Task: estimate the PBE+D3(BJ) result for Sb substituting for Te in ordered GaTe₀.₅Se₀.₅ (P6̄m2, no. 187) (substituted fraction x = 1/8).
Answer: substitution energy E_sub 1.2 eV

Task: estimate the PBE result for the (112̄0) surface of SrTiNi₂Sb₂ (R3m, no. 160) (film thickness 6.5 Å).
Answer: IP 3.8 eV

Q: What does LDA (VWN) give for the (101̄0) surface of hcp Co (film thickness 12.8 Å)?
A: The magnetic moment per atom is 1.6 μB/atom.

Task: estimate the r²SCAN result for HfZrTi₆O₁₆ (Pmmm, no. 47).
Answer: mean separation ⟨d⟩ between zirconium and its 6 closest neighbors 2.077 angstrom

Q: What does PBE give for monoclinic Fe₃Se₄?
A: The calculated E_g is 0.0 eV.
In experiments on it, the band gap is 0 eV (metallic, no gap).

Task: estimate the PBE+D3(BJ) result for P substituting for S (next to 3 Nb) in NbWS₂Se₂ (P3m1, no. 156) (substituted fraction x = 1/8).
Answer: lattice parameter a 3.291 angstrom, unit-cell edge length c 12.33 angstrom, mean distance between the dopant and its 3 nearest neighbours 2.426 angstrom and atomic volume change ΔΩ/Ω_0 0.075 %

Task: estimate the PET-OMat-S (machine-learned potential) result for a neutral N vacancy in zinc-blende GaN (F4̄3m, no. 216) (supercell of 32 atoms, under gallium-rich conditions).
Answer: formation energy E_f 1.7 eV

Q: What does HSE06@PBE give for Al6AsP2Sb3 (P31m)?
A: The calculated E_g is 0.9 eV.